Computed values

Task: estimate the MACE-MPA-0+D3(BJ) (machine-learned potential) result for Sc2O3 [R-3].
Answer: atomic volume 12.3 Å3/atom
As measured, Sc2O3 (Ia-3) has a volume of 11.80 Å³/atom (diffraction).

Q: What does MACE-MPA-0+D3(BJ) (machine-learned potential) give for rock-salt SrTe [Fm-3m, No. 225]?
A: The atomic volume is 36.3 Å3/atom.

Q: What does GGA-PBE give for cubic Mg2Ge?
A: The atomic volume is 22.0 Å3/atom.

Q: What does revPBE give for ZrTi3N4 [Cmmm, No. 65]?
A: The atomic volume is 10.5 Å3/atom.